Task: estimate the DFT (LDA) result for TiHfMn2O6 (space group R3, rhombohedral) (biaxial ε_∥ = -0.5%, (0001) plane).
Answer: magnetization M 0.00 Bohr magnetons per atom

Task: estimate the AM05 result for Ni3Fe2Mn (space group P2/m, monoclinic) (biaxial ε_∥ = -0.75%, (001) plane).
Answer: magnetization M 1.39 Bohr magnetons per atom

Task: estimate the DFT (LDA) result for NbFeAs2Cl2 (space group P-6m2, hexagonal) (biaxial ε_∥ = +2%, (0001) plane).
Answer: magnetization M 0.07 Bohr magnetons per atom

Q: What does DFT-PBE give for NiAs2O6 (space group P-31m) (-1% biaxial strain in the (0001) plane)?
A: The magnetization M is 0.22 Bohr magnetons per atom.

Q: What does DFT (LDA) give for SbVCl4I4 (space group Pmmm, orthorhombic) (applied [100]–[001] shear of +3%)?
A: The magnetization M is 0.07 Bohr magnetons per atom.

Q: What does DFT (LDA) give for AgNiCoTi (space group P4mm, tetragonal)?
A: The magnetization M is 0.00 Bohr magnetons per atom.

Q: What does rVV10 give for CrCl3 (space group P3212)?
A: The magnetization M is 0.75 Bohr magnetons per atom.
In the lab, CrCl3 (rhombohedral low-temperature phase, R-3) shows a saturation moment per atom of 0.75 μB (in a saturating field, 2 K, magnetization).

Task: estimate the DFT-PBEsol result for BiSnFeSr (space group I4/mmm, tetragonal).
Answer: magnetization M 0.00 Bohr magnetons per atom

Task: estimate the PBE+U result for In2Rh4GdGe4 (space group I-42m, tetragonal).
Answer: magnetization M 0.00 Bohr magnetons per atom

Task: estimate the rSCAN result for FeBi2YO6 (space group R3, rhombohedral) (in the LaBi2FeO6 lattice).
Answer: magnetization M 0.50 Bohr magnetons per atom

Task: estimate the PBE+U result for CrRuSr4O8 (space group Cmmm, orthorhombic).
Answer: magnetization M 0.00 Bohr magnetons per atom

Task: estimate the DFT-r2SCAN result for Ni2CoFe (space group Pmm2, orthorhombic) (biaxial ε_∥ = -3%, (001) plane).
Answer: magnetization M 1.46 Bohr magnetons per atom